Crystal	Space group	System	Theory	Result	experiment
beta-diplatinum silicide	-	-	PBE	electronic DOS in a window of about ±0.2 eV centered on the Fermi energy 0.208 states/eV per atom	-
VTiN₂	Pmm2, No. 25	-	PBEsol	electronic DOS in a window of about ±0.2 eV centered on the Fermi energy 0.774 states/eV per atom; mean Fermi speed 2.184 10⁵ m/s	-
Ti₂ScHfSi₄	Pm, No. 6	-	PET-OMAD-S (machine-learned potential)	bulk elastic modulus 134 GPa	-
HfZr2TiO8	Cm	-2.4% uniaxial strain along [100]	r²SCAN	V/N 13.4 A^3/atom	-
CuKH₃	I4/mcm, No. 140	+2.4% uniaxial strain along [110]	PET-OMat-S+D3(BJ) (machine-learned potential)	strain energy 0.486 meV atom⁻¹; uniaxial stress (tension positive) 0.558 GPa	-
GdYSi4	I-4m2	-	PBEsol	calculated band gap 0.00 eV	-
CdCa₂Ge	Fmmm, No. 69	+2% uniaxial strain along [001]	PBE	electronic DOS in a window of about ±0.2 eV centered on the Fermi energy 0.347 states/eV per atom; strain energy 1.541 meV atom⁻¹; uniaxial stress (tension positive) 1.101 GPa	-
potassium sulfide	P6₃/mmc, No. 194	-	LDA	calculated minimum vertical band gap 2.272 eV	-
NiAs-type manganese(II) oxide	-	-	PBE	calculated band gap 0.87 eV	MnO (Fm-3m): band gap 3.6 eV
WMoSe6	Cmmm	-	PBE	E_f 0.12 eV/atom	-
WZrNa₂Cl₆	P3̄m1, No. 164	-	PBE	electron effective mass m* 0.10 m_e	-
SnSiO₄	C2, No. 5	-	MACE-MPA-0 (machine-learned potential)	E_f -2.21 eV/atom	-
GaLiAsCl	I2₁2₁2₁, No. 24	+1% biaxial strain in the (010) plane	RPBE	strain energy 0.504 meV atom⁻¹; average in-plane stress (tensile positive) 0.312 GPa	-
cadmium diphosphide	I4₁22, No. 98	+3% shear strain between [110] and [001]	PBEsol	hole effective mass mh* harmonically averaged over directions 0.665 m_e; strain energy 2.565 meV atom⁻¹; σ_shear 1.257 GPa	-
RuFe3C4	R3	-2.25% biaxial strain in the (11-20) plane	LDA	lattice constant c 6.820 Å; density 7.949 g/cc; mean nearest-neighbor separation 1.869 Å; shortest Ru–neighbor distance in the first coordination shell 1.942 Å; maximum first-shell bond length around ruthenium 2.026 Å; perpendicular strain ε⊥ along the (112̄0) normal 0.826 %	-
Co4HfZrSi4	C2/m	-3% uniaxial strain along [100]	PBEsol	a 9.962 Å; unit-cell parameter b 3.742 Å; lattice constant c 7.445 Å; density 7.897 g/cc; mean nearest-neighbor separation 2.332 Å; shortest Co–neighbor distance in the first coordination shell 2.202 Å	-